First-principles data

Compound, Symmetry, Case, Functional, Result, experimental value
Rh2In3, P-3m1, -, PBEsol, lowest zone-centre optic mode frequency (negative when imaginary) 105.0 1/cm, -
RbAlMo2O8, P-3m1, -, r2SCAN, heat of formation -2.44 eV/atom, -
CaMnRhP2, I-4m2, [100] axis strained uniaxially by -1%, r2SCAN, lowest zone-centre optic mode frequency (negative when imaginary) 172.1 1/cm, -
Nb2TiMo, Fm-3m, on the lattice of Nb2WMo, PBEsol, density of states N(E) averaged over approximately EF ± 0.2 eV 1.436 states/eV per atom; mean Fermi velocity ⟨vF⟩ 4.523 10⁵ m/s; intraband plasma frequency ωp (isotropic average) 7.677 eV; direction-averaged ρλ 4.512 10⁻¹⁶ Ω m², -
Mg2Cd2STe3, Cm, ε_biax = -1.2% in the (001) plane, r2SCAN, theoretical min. direct gap 1.718 eV, -
TiCr2Mn, F-43m, -, optB88-vdW, heat of formation -0.10 eV/atom, -
Mg3Mn2HgSe6, P3m1, using the Mg3Mn2HgS6 cell parameters, PBEsol, density of states N(E) averaged over approximately EF ± 0.4 eV 0.181 states/eV per atom; degree of spin polarisation around EF -56.70 %; highest spin moment of any atom 4.151 μB, -
rock-salt ZnO, Fm-3m, [001] axis strained uniaxially by +0.75%, SCAN+rVV10, strain energy per atom 0.197 meV atom⁻¹; uniaxial stress (tension positive) 0.793 GPa, -
CaMgPd2Zn, I-4m2, -, LDA, density of states N(E) averaged over approximately EF ± 0.2 eV 0.360 states/eV per atom, -
CoNiB2, Pmn21, -, r2SCAN+rVV10, density of states N(E) averaged over approximately EF ± 0.2 eV 0.410 states/eV per atom, -
Cs6Au2IBr3, C2, -, HSE06, highest Gamma-point phonon wavenumber of the calculated cell 75.86 1/cm; ΔE_mix vs. Immm Cs3AuI2 and Immm Cs3AuBr2 2.189 meV atom⁻¹, -
K3SeO4H, P-43m, -, SG4, atomic volume 19.7 Å³/atom, -
V2Ti2CN, Pm, -, PET-OMat-S (machine-learned potential), lowest zone-centre optic mode frequency (negative when imaginary) 134.7 1/cm, -
W2MoC2Si, Amm2, -, PBEsol, density of states N(E) averaged over approximately EF ± 0.2 eV 0.425 states/eV per atom; polycrystalline shear modulus in the Voigt-Reuss-Hill approximation 123.3 GPa; Hill-averaged Young's modulus 324.5 GPa; intraband plasma frequency ωp (isotropic average) 3.616 eV; direction-averaged ρλ 15.52 10⁻¹⁶ Ω m²; νH 0.316, -
K2MgH3F, Immm, ε_biax = +2% in the (001) plane, PBEsol, strain energy per atom 2.540 meV atom⁻¹; mean biaxial stress (tension positive) 1.272 GPa, -
Ba2LaTaO6, R-3, [1-100] axis strained uniaxially by +0.8%, HSE06, cell parameter along the c axis 14.87 Å; crystallographic density Dx 7.115 g cm⁻³; mean nearest-neighbour distance 2.179 Å; average transverse strain -0.355 %, -
Mn2CoSi, F-43m, using the Mn2RuSi cell parameters, HSE06, magnetic moment per atom 2.25 μB/atom, -
Zn2P2O7, C2/c, -, PBEsol, atomic volume 11.2 Å³/atom, volume = 10.96 Å³/atom (diffraction)
Al7Sb, P-6m2, -, PBEsol, atomic volume 17.9 Å³/atom, -
TiO2-II, Pbcn, [010] axis strained uniaxially by -1.2%, Buckingham (force field), atomic volume 10.0 Å³/atom, "unstrained TiO2 (P42/mnm): volume = 10.39 Å³/atom (300 K, diffraction)"
AlGaO2, Imm2, -, r2SCAN+D3(BJ)-ATM, atomic volume 12.9 Å³/atom, -
CdHgZn2Se4, P-42m, -, r2SCAN, atomic volume 25.8 Å³/atom, -
Y6WO12, R-3, "+2.4% uniaxial strain along [0001], other dimensions held", PET-MAD-S 1.6 (machine-learned potential), strain energy per atom 6.000 meV atom⁻¹; uniaxial stress (tension positive) 5.727 GPa, -
Co4PtNi, P6/mmm, external pressure of 12 GPa, HSE06, density of states N(E) averaged over approximately EF ± 0.2 eV 0.317 states/eV per atom; degree of spin polarisation around EF -35.51 %; highest spin moment of any atom 2.211 μB, -